Calculated properties

DD-RSH-CAM with spin-orbit coupling gives MgCd3Se4 (P-43m) a computed E_g^dir − E_g (DD-RSH-CAM) of 0.00 eV.
DD-RSH-CAM with spin-orbit coupling gives cadmium thiogallate (CdGa2S4) a computed energy gap of 3.86 eV. In experiments on CdGa2S4 (I-4), the band gap is 3.44 eV (298 K, direct; nature of gap disputed, absorption).
r²SCAN gives rutile germanium dioxide (P42/mnm) a V/N of 9.3 Å3/atom. When it is measured, the volume is 9.22 Å³/atom (diffraction).
r²SCAN gives a LiSc2O3(131) slab (C2/m) (remark: on (131), next to Sc) a r2SCAN E_act for H2_ads dissociation of 0.05 eV, an E_TS for H2 dissociation in r2SCAN of -0.05 eV and an adsorption energy ΔE_ads of H2 dissociated into neighboring fragments, calculated with r2SCAN of -1.32 eV.
r²SCAN predicts that Y4AuO4(PO4)3 (P1) has a magnetization M of 0.00 μB/atom.
RPBE predicts that an AgGa(010) slab (Pnma) (remark: relaxed again to a b axis 14% longer than its try's) has a DFT-RPBE CO adsorption energy of -0.01 eV, a DFT-RPBE COOH adsorption energy of 0.30 eV and a RPBE adsorption energy difference (CO minus COOH) of -0.32 eV.
r2SCAN+U+rVV10 predicts that MnMo3Sb4O4F36 (P1) (remark: the magnetic order is undecided) has a magnetization M of 0.02 μB/atom.
r²SCAN predicts that LiMgPtAl (P4/nmm) has a magnetization M of 0.00 μB/atom.
r²SCAN gives Fe2Co3Si (P-3m1) an average surface energy of the equilibrium crystal shape of 2.52 J m⁻², a flatness of the Wulff construction of 1.02, a Wulff shape elongation of 1, a sphericity of the equilibrium crystal shape of 0.94 and a nanoparticle formation energy (size 5 nm) of -0.112 eV atom⁻¹.
r2SCAN+rVV10 predicts that the (105) surface of La4SnTe3 (I4/mmm) has a work function φ of 2.95 eV.
r²SCAN gives Gd3SnO (Pnma) a magnetization M of 4.76 μB/atom.
r2SCANh predicts that Bi17Sc6AlO36 (P1) has a V/N of 15.6 Å3/atom.
r²SCAN gives a Cu4Si(121) slab (I4/m) a r2SCAN molecular adsorption energy of NH3 of -0.67 eV.
RPBE gives a Pt3In2(0001) slab (P63/mmc) (remark: on (0001), S next to In and Pt, H to Pt) a RPBE energy of H2S fragments coadsorbed on neighboring sites of -0.15 eV.
r²SCAN predicts that a neutral W vacancy in Ba2W2N5 (C2/m) (W-rich) has a defect formation energy of 3.93 eV.
r2SCAN+rVV10 predicts that Sc7Cu2Te2 (Imm2) has a formation energy E_f of the most favorable swap defect between two different elements of 1.28 eV.
r²SCAN gives Ti3Pd4 (I4/mmm) a modulus of rigidity (G) of 36 GPa and an E of 102 GPa.
r2SCAN+rVV10 predicts that ordered Rb0.5Na2.5As (P3m1) has a modulus of rigidity (G) of 11 GPa and an E of 27 GPa.
the study of adsorption in HSE06 (starting from r2SCAN's structures) predicts that the (110) surface of Zr3Ge (P42/n) (slab: large) has a HSE06 adsorption energy of O of -2.666 eV.
rev-vdW-DF2 predicts that MgSnF4 (C2) has a formation energy from the elements of -2.98 eV atom⁻¹.
r²SCAN gives a neutral vacancy on the gallium sublattice (V_Ga) in BaAu5Ga3 (Cmcm) a change in total supercell magnetisation on introducing a vacancy of 0.00 μB.
r²SCAN predicts that TmCoB (P4/nmm) has a modulus of rigidity (G) of 76 GPa and an E of 181 GPa.
r2SCAN+rVV10 gives the (01-18) surface of CuPt-ordered GaAlAs2 (R3m) a semi-local DFT electron affinity (EA) of 4.00 eV and a semilocal IP of 5.37 eV.
r²SCAN gives a MnZn2(116) slab (I41/amd) (remark: on (116), O next to Mn, H to Mn and Zn) a r2SCAN E_act for H2O_ads dissociation of 0.81 eV, a r2SCAN activation energy for H2O dissociation from the gas phase of 0.35 eV and an E_TS for H2O dissociation in r2SCAN of 0.353 eV.